Simulation summary

chalcopyrite magnesium silicon arsenide; r2SCANh; calculated direct band gap 1.95 eV; calculated E_gap with SO coupling 1.91 eV; mass density 3.61 g/cm³; formation energy ΔE_cp relative to the most competing phases -23 meV atom⁻¹ [lab value: band gap 1.83 eV]
(21-1) monoclinic OTi5 surface in C2/c, No. 15; DFT-r2SCAN; surface energy σ 2.3 J/m²
Sc4Zn3Ga in R-3m; anisotropic Eliashberg theory in r2SCAN; anisotropic Eliashberg T_c (r2SCAN) 0.0 K
HfTiSi4 in Amm2; DFT-r2SCAN; total magnetic moment per atom 0.0 μ_B/atom
(0001) hexagonal chromium disilicide surface, NM calculation; DFT-PBEsol; work function φ 4.3 eV [lab value: CrSi2 (P6222): work function 3.7 eV]
Tm3Pd4Ge4 in Immm; DFT-r2SCAN; ω_p,mid/ω_p,max (principal values) 0.84; flat-surface absorptance averaged over the solar spectrum 52 %; visible light transmittance of a film 10 nm thick 28 %; localized surface plasmon resonance quality factor −ε_1/ε_2 at 633 nm 0.00; optical reflectance for 633 nm light 45 %; polarization contrast in reflectance at 633 nm 4 points
monoclinic AlAu2Pd8 in C2/m, No. 12; DFT-r2SCAN; E_form -0.3 eV per atom
monoclinic Al2As4Sr3 in C2/c, No. 15; DFT-r2SCAN; aa component of the lattice thermal conductivity tensor at 300 K (BTE with r2SCAN force constants) 1.85 W/(m·K); lattice thermal conductivity along the b axis at 300 K (BTE, r2SCAN) 1.94 W/(m·K); c-axis phonon thermal conductivity κ_ph at T = 300 K (Boltzmann transport equation, r²SCAN meta-GGA) 1.54 W/(m·K); phonon mean-free-path at a normalised accumulated thermal conductivity of 0.5 at 300 K (Peierls–Boltzmann equation, r²SCAN) 31.8 nm; average lattice thermal conductivity κ_L at 300 K without isotope scattering (Boltzmann transport equation, r2SCAN) 1.78 W/(m·K); four-phonon contribution to the total scattering rate of heat-carrying phonons at 300 K (BTE, r2SCAN) 11.4 %